First-principles data

compound, space group, system, expt., functional, volume [Å^3/atom]
Y2GeO5, Cmc21, +1% biaxial strain in the (001) plane, "unstrained Y2GeO5 (C2/c): volume = 14.09 Å³/atom (300 K, diffraction)", SevenNet-l3i5 (machine-learned potential), 14